We ran PET-OMat-S (machine-learned potential) on Nb<sub>3</sub>Ta<sub>4</sub>Mo (P4/mmm, #123) and found that its V/N is 17.9 Å³/atom.

We ran HSE06 hybrid DFT on Ir2CoNi (C2/m) and found that its V/N is 13.2 Å³/atom.

Experimentally, unstrained Ti (P63/mmc) has a volume of 17.64 Å³/atom (diffraction). We ran MACE-MPA-0 (machine-learned potential) on α-Ti (P63/mmc) (+1% uniaxial strain along [11-20]) and found that its V/N is 17.3 Å³/atom.

When Rb<sub>2</sub>FeRuO<sub>6</sub> (R3m, #160) is calculated with HSE06 hybrid DFT, the V/N is 14.8 Å³/atom.

We ran GGA-PBEsol on Ni3C (R-3c) (+2.4% biaxial strain in the (0001) plane) and found that its V/N is 9.7 Å³/atom.

We ran r2SCAN meta-GGA on Cd<sub>2</sub>Zn<sub>2</sub>Se<sub>3</sub>Te (R3m, #160) and found that its V/N is 27.2 Å³/atom.

We ran optPBE-vdW on BaLaCu<sub>2</sub>Bi<sub>2</sub> (P-3m1, #164) and found that its V/N is 29.1 Å³/atom.

We ran mBEEF on KNaMgZnP<sub>2</sub> (Pmm2, #25) and found that its V/N is 22.3 Å³/atom.